DFT results

MACE-MPA-0 (machine-learned potential) predicts that orthorhombic VMnO4 [Cmmm] has a mean atomic volume of 10.8 A^3/atom.
GGA-PBEsol gives monoclinic Sn2CuPdAg4 [Pm] ((001) biaxial strain, ε = -0.75%) a mean atomic volume of 16.9 A^3/atom.
r²SCAN predicts that B1 TiC (P = 2 GPa) has a mean atomic volume of 10.1 A^3/atom. In the lab, TiC (Fm-3m) at ambient pressure shows a volume of 10.13 Å³/atom (diffraction).
MACE-MPA-0 (machine-learned potential) predicts that LaPt3B [P6/mmm] (+0.8% biaxial strain in the (0001) plane) has a mean atomic volume of 17.3 A^3/atom.
GGA-PBEsol predicts that rhombohedral ordered GaP0.4As0.6 [R3m] (under uniaxial strain of +1.5% in the [11-20] direction) has a mean atomic volume of 21.8 A^3/atom.
revPBE predicts that tetragonal TiGeO4 [P-4m2] has a mean atomic volume of 10.7 A^3/atom.
EAM (force field) gives orthorhombic NiCoFe2 [Pmmm] a mean atomic volume of 11.4 A^3/atom.
GGA-PBEsol predicts that NaCl-type NaI ((111) biaxial strain, ε = -0.5%) has a mean atomic volume of 32.7 A^3/atom. Measurements on unstrained NaI (Fm-3m) find a volume of 33.90 Å³/atom (diffraction).
r2SCAN+D3(BJ) gives trigonal ordered WS0.75SeTe0.25 [P3m1] (P = 2 GPa) a mean atomic volume of 19.3 A^3/atom.
PBEsol+D3 predicts that Al2MgO4 spinel ((001) biaxial strain, ε = -1%) has a mean atomic volume of 9.5 A^3/atom. When unstrained Al2MgO4 (Fd-3m) is measured, the volume is 9.87 Å³/atom (diffraction).
PBE+D3(BJ) predicts that rock-salt NaBr [Fm-3m] has a mean atomic volume of 25.7 A^3/atom. Experimentally, it has a volume of 26.64 Å³/atom (diffraction).
SevenNet-0 (machine-learned potential) gives CoGe [Pm-3m] a mean atomic volume of 12.4 A^3/atom.
vdW-DF predicts that rhombohedral NiCoTe2 [R-3m] has a mean atomic volume of 20.2 A^3/atom.
GGA-PBEsol gives trigonal ordered Hf1.5Ti0.5AlC [P3m1] ((10-10) biaxial strain, ε = -1.5%) a mean atomic volume of 15.4 A^3/atom.
PBE+D3(BJ) gives tetragonal SnMgO2 [P4mm] a mean atomic volume of 17.1 A^3/atom.
vdW-DF-C09 predicts that rhombohedral InSb3Se6 [R3m] has a mean atomic volume of 26.5 A^3/atom.